Simulation summary

TaZnCuTe₄ in I222 | r2SCAN+rVV10 | shear elastic modulus: 15 GPa | Young modulus: 38 GPa
InAlF4 in Cc | r²SCAN | density ρ: 4.42 g cm⁻³ | decomposition energy ΔEd (compound minus competing phases): 15 meV/atom | cohesive energy Ec: 4.76 eV per atom
Ce₂SrO₄ in Cc | r²SCAN | shear elastic modulus: 33 GPa | Young modulus: 89 GPa
K2NiF4-type MoSr₂O₄ | r²SCAN | largest atomic magnetic moment: 0.85 μ_B | saturation magnetization: 0.00 T | Fermi-level spin polarization magnitude: 0.00 % | min(E_non-FM) − EFM: -72 meV per magnetic atom
thiospinel zinc thiochromite | r²SCAN | mean atomic volume: 17.9 Å³ per atom; vs experiment: volume = 17.72 Å³/atom (diffraction)
Lu₂CoS₂O₁₄Te₂ in P1̄ | r2SCAN+U | density ρ: 5.31 g cm⁻³ | decomposition energy ΔEd (compound minus competing phases): -26 meV/atom
HfTiV4Mo2O20 in P1 | r²SCAN | E_form: -2.60 eV per atom
monoclinic gadolinium oxide, (401̄) surface plane | r²SCAN | surface energy: 1.09 J/m²
Mo₄GaLiO₈ in F4̄3m | r2SCAN+U | theoretical energy gap: 2.44 eV
TcPbO₃ in R3̄c | HSE | theoretical energy gap: 2.57 eV
Fe₅Mn₃TaHf₃ in P3m1 | r²SCAN | bulk modulus B: 140 GPa
Ti₁₃Ca₁₄H₄O₃₈ in Pm | r2SCAN+U | bulk modulus B: 152 GPa
ThTe₄ in P2₁/m | r2SCAN+rVV10 | net magnetic moment μ: 0.00 μB per atom
CuGaSi2P4 in I-42m | HSE06+D3 | theoretical energy gap: 1.18 eV
Zr2RuPd2Bi2 in I4/mmm, (001) surface | r²SCAN | work function Φ: 4.18 eV
Pd₂NaB₂ in Fddd | r²SCAN | E_form: -0.02 eV per atom